compound & symmetry & case & functional & result & experimental value \\
\hline
TlSe-type In0.5Ga0.5Te & - & - & r²SCAN+rVV10 & ρ_calc 6.12 g/cc; energy above the lowest-energy combination of other phases 79 meV/atom; energy of cohesion 3.02 eV per atom; electronic density of states at the Fermi level N(E_F) 0.05 per eV per atom & - \\
Ti-W compound Ti3W & P21/m & - & r2SCAN & modulus of rigidity 47 GPa; modulus of elasticity in tension 127 GPa & - \\
magnesium manganese sulfide Mg3MnS4 & P-43m & (210) facet & r2SCAN & surface energy 0.90 J m-2 & - \\
LaTh2Si6 & P6/mmm & - & r2SCAN & calculated E_g 0.00 eV & - \\
CsCl-type calcium oxide & - & - & AFQMC on cohesion (against r²SCAN) & AFQMC correction to the cohesive energy -0.20 eV per atom & - \\
calcium molybdenum oxide CaMo2O4 & Fd-3m & - & the RPA on the spins' coupling (on r²SCAN+U's orbitals) & E_AFM − E_FM (RPA) -139 meV per magnetic atom & - \\
α-gallium oxyhydroxide & Pnma & - & the RPA on the volume (on r²SCAN's orbitals) & V_0 (RPA) 8.28 Å^3/atom & volume = 8.19 Å³/atom (diffraction) \\
Zr-Bi compound Zr8Bi & I4/mmm & (301) facet & r2SCAN & E_vac − E_F 4.08 eV & - \\
CuIn2AsS2 & I-4m2 & - & r²SCAN+rVV10 & net magnetization 0.00 Bohr magnetons per atom & - \\
Sr2Ir3O8 & C2/m & - & r²SCAN+DMFT at 600 K, paramagnetic & instantaneous local moment from dynamical mean-field theory 1.34 μ_B; long-time μ_loc (DMFT) 0.40 μ_B; band gap of the paramagnetic state from DMFT 0.0 eV & - \\
maleevite (BaSi2B2O8) & - & - & HSE06 & calculated smallest direct band-gap energy E_g,dir 7.55 eV & - \\
Sr3Si2As4 & C2/c & - & r2SCAN & ρ_calc 4.21 g/cc; energy above the lowest-energy combination of other phases -55 meV/atom; energy of cohesion 3.92 eV per atom & - \\